vdW-DF predicts that tetragonal P3S3O2 in I4/mmm (remark: doubtful: it includes the strain energy of another functional's geometry) has a formation energy of -0.22 eV/atom.
PET-OMat-S (machine-learned potential) gives tetragonal TiCo3Zn2 in P4/mmm a formation energy of -0.20 eV/atom.
evGW0@r2SCAN gives rhombohedral Zn2SnSiO6 in R3 a calculated band gap of 4.93 eV.
MACE-MPA-0 (machine-learned potential) predicts that rhombohedral TaNiCo3Cu in R3m has a shear modulus (Hill average) of 80.30 GPa, a Young's modulus (Hill average) of 216.2 GPa, a highest zone-centre vibration of the computed cell of 377.7 cm⁻¹, an energy of mixing from TaNiCu4 and TaNiCo4 in the F-43m structure of 47.84 meV/atom, a Poisson's ratio (Hill average) of 0.346 and a longitudinal speed of sound in a polycrystal of 5.597 km/s.
HSE06+D3(BJ) predicts that 1T-PdS2 has a lowest optical phonon at the zone centre (negative if imaginary) of 279.1 cm⁻¹.
DFT-PBEsol gives cubic Nb2WMo in F-43m a volume of 16.3 Å³/atom.
DFT-r2SCAN gives orthorhombic NbMo in Cmmm a transverse speed of sound in a polycrystal of 2.748 km/s and an elastic Debye temperature of 360.4 K. In the lab, Nb0.5Mo0.5 (alloy, bcc, Im-3m) shows a Debye temperature of 380 K (calorimetric).
SevenNet-l3i5+D3(BJ) (machine-learned potential) gives rhombohedral Cd6MgSe3Te4 in R3m a lowest optical phonon at the zone centre (negative if imaginary) of 15.08 cm⁻¹.
DFT-HSE06 gives ZrPt2S2Se4 in C2/m a calculated smallest direct gap of 1.285 eV and a hole mass (harmonic mean over directions) of 0.528 m_e.
DFT-PBEsol predicts that tetragonal BaSrCa2P2O in I4mm (remark: without LO-TO splitting) has a highest zone-center phonon frequency of 384 cm-1.
DFT-HSE06 gives orthorhombic V2CuGa in Pmmm a calculated band gap of 0.00 eV.
MACE-MPA-0 (machine-learned potential) predicts that hexagonal Au3Pd in P63/mmc has a formation energy of -0.07 eV/atom. In experiments on Au3Pd (alloy, Fm-3m), the formation enthalpy is -32 kJ/mol (298 K, direct reaction calorimetry).
DFT-r2SCAN gives RaO in P63/mmc a mean electronic relative permittivity of 4.330, a long-wavelength refractive index (mean over directions) of 2.081 and a birefringence (extraordinary less ordinary index) of 0.019.
DFT-r2SCAN predicts that TaNbWZn in I4/mmm has a volume of 16.4 Å³/atom.
OFR2 predicts that orthorhombic Ta3Mo in Cmcm (cell parameters taken from V3Mo) has a calculated band gap of 0.00 eV.
DFT-r2SCAN gives tetragonal Ra2AuInO4 in P4/mmm (under biaxial strain of +1.5% in the (110) plane, other dimensions fixed) a lowest optical phonon at the zone centre (negative if imaginary) of 53.56 cm⁻¹.
r2SCAN+D4 gives trigonal LiAlS2 in P3m1 (remark: doubtful: it includes the strain energy of another functional's geometry) a formation energy of -1.44 eV/atom.
AM05 gives tetragonal BaCdGaGe2 in I-4m2 (remark: doubtful: it includes the strain energy of another functional's geometry) a formation energy of -0.35 eV/atom.
DFT-PBEsol gives Ga5In3P8 in P3m1 an elastic constant C13 of 37.20 GPa, an elastic constant C33 of 167.4 GPa, an elastic constant C44 of 33.71 GPa, a Poisson's ratio (Hill average) of 0.267, a Vickers hardness (empirical estimate) of 6.293 GPa and a longitudinal speed of sound in a polycrystal of 5.442 km/s.
PET-OMat-S (machine-learned potential) predicts that tetragonal InBSb2 in P-4m2 (-2% strain applied along the [100] axis) (remark: without LO-TO splitting) has a highest zone-center phonon frequency of 493 cm-1.
DFT (LDA) predicts that hexagonal Ir3Ni3Ge2Si in P-62m has a density of states within about 0.2 eV of the Fermi level of 0.565 states/eV per atom.
HSE12+SOC predicts that hexagonal TiCuGe in P-62m (cell parameters taken from TiPdGe) has a calculated band gap of 0.00 eV.
r2SCAN+D3(BJ)-ATM predicts that monoclinic Mg4CdZnO6 in C2/m has a hole mass (harmonic mean over directions) of 1.068 m_e.
MS-PBEl gives tetragonal Mo2Ru3RhSi2 in I4mm a volume of 13.4 Å³/atom.
GW (G0W0@r2SCAN) predicts that ScSeF in C2/m (+0.75% biaxial strain in the (001) plane) has a calculated smallest direct gap of 3.321 eV.
DFT-r2SCAN gives hexagonal Ag3Al in P-6m2 an elastic Debye temperature of 270.4 K.
DFT-HSE06 gives monoclinic SiTeH2 in Cm a calculated smallest direct gap of 2.574 eV.
DFT-PBEsol gives tetragonal HfW3 in P4/mmm (remark: without LO-TO splitting) a highest zone-center phonon frequency of 211 cm-1.
HSE06+D3 gives Al2SeSBr2 in P-1 a calculated band gap of 4.31 eV.
PET-OMAD-S (machine-learned potential) predicts that orthorhombic CaCdCu4O6 in Pmm2 (biaxially strained by +1.5% in the (100) plane) has a volume of 12.2 Å³/atom.
optB86b-vdW gives cubic Sc3InS in Pm-3m a density of states within about 0.2 eV of the Fermi level of 0.551 states/eV per atom.
PET-OMAD-S (machine-learned potential) gives cubic MgZnAl in F-43m a shear modulus (Hill average) of 30.55 GPa, a Young's modulus (Hill average) of 77.98 GPa, an elastic constant C11 of 94.23 GPa, an elastic constant C12 of 39.99 GPa, an elastic constant C44 of 33.08 GPa and a Poisson's ratio (Hill average) of 0.276.